DFT results

- triclinic Cu₂ZnSiSeS₃ (P1), temperature: 300: r2SCAN lattice thermal conductivity along c at 300 K by the Boltzmann equation in r2SCAN 5.53 W/(m K)
- Mg3ZnSe4 (Pmn21), temperature: 300: r²SCAN+rVV10 lattice thermal conductivity along c at 300 K by the Boltzmann equation in r2SCAN 11.87 W/(m K)
- InSiTe3 (R-3), temperature: 300: r²SCAN+rVV10 lattice thermal conductivity along c at 300 K by the Boltzmann equation in r2SCAN 0.84 W/(m K); vs experimental value: InSiTe3 (P-3): thermal conductivity = 0.75 W/(m K) (polycrystal, 95% dense, 295 K, laser flash)
- tetragonal Hg₃BeTe₄ (I4̄2m), temperature: 300: r2SCAN lattice thermal conductivity along c at 300 K by the Boltzmann equation in r2SCAN 0.77 W/(m K)
- orthorhombic Mg₂CdO₃ (Cmc2₁), temperature: 300: r2SCAN lattice thermal conductivity along c at 300 K by the Boltzmann equation in r2SCAN 20.04 W/(m K)
- Sr3GaN3 (P63/m), temperature: 300: r2SCAN lattice thermal conductivity along c at 300 K by the Boltzmann equation in r2SCAN 6.81 W/(m K)
- Ga2Si2O7 (P-1), temperature: 300: r2SCAN lattice thermal conductivity along c at 300 K by the Boltzmann equation in r2SCAN 14.56 W/(m K)
- YVO4 (I41/amd), temperature: 300: r2SCAN lattice thermal conductivity along c at 300 K by the Boltzmann equation in r2SCAN 11.30 W/(m K); vs experimental value: thermal conductivity = 9.5 W/(m K) (single crystal, along c, undoped, approximate literature average)